Calculated properties

Q: What does PBEsol0 give for CaMgO2 [R-3m, rhombohedral]?
A: The theoretical largest energy gap near the Fermi level is 6.739 eV and the theoretical E_gap (HOMO-LUMO) is 6.739 eV.

Q: What does PBE+D3(BJ) give for a neutral Se vacancy (next to 3 Cd and 1 Zn) in CdZnSe2 [R3m] (under +2% of biaxial strain in the (0001) plane ({111} on the underlying cubic axes), 28-atom cell)?
A: The theoretical largest energy gap near the Fermi level is 1.358 eV and the theoretical E_gap (HOMO-LUMO) is 1.358 eV.
In the lab, undoped CdZnSe2 (alloy, F-43m) shows a band gap of 2.1 eV (experimental value quoted from Adachi's 2009 compilation).

Task: estimate the DFT (PBEsol) result for TiTaO4 [I-4m2].
Answer: magnetic moment per atom 0.13 Bohr magnetons per atom

Q: What does DFT (PBEsol) give for ordered In0.6Al0.4P [R3m, rhombohedral]?
A: The theoretical minimum direct band gap is 1.176 eV.
Experiment gives In0.6Al0.4P (alloy, P63mc) a band gap of 2.23 eV (nanostructure, 300 K, photoluminescence).

Task: estimate the HSE06 hybrid DFT result for the (11-20) surface of CdHgSTe [P3m1] (8.7 Å film).
Answer: EA 4.14 eV

Task: estimate the PET-OMAD-S (machine-learned potential) result for the (1 0 0) surface plane of BiCuOTe [P4/nmm, tetragonal] (8.1 Å film).
Answer: surface energy γ 0.40 J/m^2

Q: What does DFT (PBEsol) give for the (11-20) surface plane of wurtzite indium mononitride [P6_3mc, hexagonal] (5.4 Å film) (remark: doubtful: it includes the strain energy of another functional's geometry)?
A: The surface energy γ is 1.46 J/m^2.

Task: estimate the DFT (PBE) result for the (001) surface of rock-salt MnO [Fm-3m] (11.1 Å film) (remark: not the ground state).
Answer: E_vac − EF 3.12 eV

Q: What does DFT (PBE) give for neutral carbon in an interstitial position (C_i) in cubic zirconium(III) nitride (54-atom cell, Zr-rich) (remark: doubtful)?
A: The defect formation enthalpy ΔHf is 4.23 eV.

Task: estimate the DFT (PBEsol) result for NiPdGeSi [P2_1/m, monoclinic].
Answer: near-Fermi-level density of states (DOS, window half-width ≈ 0.4 eV) 0.338 states/eV per atom

Q: What does WC give for a (11-20) film of VTaC2 (about 9 Å thick ({110} on the underlying cubic axes), with Mo for the outermost V)?
A: The E_vac − EF is 4.17 eV.

Task: estimate the DFT (PBE) result for neutral hydrogen in an interstitial position (H_i) in ordered In0.625Ga0.375N [P-4, tetragonal] (32-atom cell).
Answer: greatest distance moved by any host atom 0.199 angstrom

Task: estimate the DFT-LDA result for the (10-10) surface plane of Mo2W [P-3m1, trigonal] (11.5 Å film).
Answer: E_vac − EF 4.38 eV

Task: estimate the rVV10 result for CuAl [C2/m, monoclinic] (remark: doubtful: it includes the strain energy of another functional's geometry).
Answer: formation energy per atom -0.12 eV per atom
Experimentally, CuAl (η2, C2/m) has a formation enthalpy of -39.9 kJ/mol.

Q: What does DFT (PBE) give for Cr2Ti3N5 [C2/m, monoclinic]?
A: The theoretical band gap is 0.00 eV.

Q: What does DFT (PBE) give for a neutral lithium monovacancy (V_Li) in lithium aluminide (LiAl) [R-3m, rhombohedral] (under +2% of biaxial strain in the (111) plane, 32-atom cell, Li-rich) (remark: doubtful: it includes the strain energy of another functional's geometry)?
A: The defect formation enthalpy ΔHf is 0.42 eV.